Calculated properties

## MoNi2P12 (C2/c, no. 15)
PBE results
cell volume per atom: 14.9 A^3/atom

## Si2GeO6 (C222), +3% biaxial strain in the (001) plane
rigid-ion Morse (force field) results
cell volume per atom: 15.2 A^3/atom

## LiNiAl2 (Fm-3m, no. 225)
WC results
cell volume per atom: 12.5 A^3/atom

## TiSi (Cmmm)
PBE results
cell volume per atom: 14.6 A^3/atom

## Cu2AgF4 (Cmmm, no. 65)
SevenNet-0 (machine-learned potential) results
cell volume per atom: 14.3 A^3/atom

## orthorhombic sodium borofluoride, +2% equibiaxial strain in (001)
PBE results
cell volume per atom: 13.1 A^3/atom
measured: unstrained NaBF4 (Cmcm): volume 12.11 Å³/atom (diffraction)

## AgGaOS (P3m1, no. 156), under 5 GPa
PBEsol results
cell volume per atom: 15.4 A^3/atom

## Al4AsP3 (P-43m), -0.75% biaxial strain in the (111) plane
PBE results
cell volume per atom: 21.3 A^3/atom

## CaNi4PbSi2 (P-6m2, no. 187)
PBEsol results
cell volume per atom: 15.5 A^3/atom

## wurtzite zinc telluride
Stillinger-Weber (force field) results
cell volume per atom: 28.4 A^3/atom
measured: volume 27.59 Å³/atom (diffraction)

## TiSn3O8 (Immm, no. 71), uniaxially strained by -3% along [100]
PBE results
cell volume per atom: 12.0 A^3/atom

## Ni6GaSi (P4/mmm, no. 123), uniaxially strained by -1% along [110]
SevenNet-l3i5 (machine-learned potential) results
cell volume per atom: 11.0 A^3/atom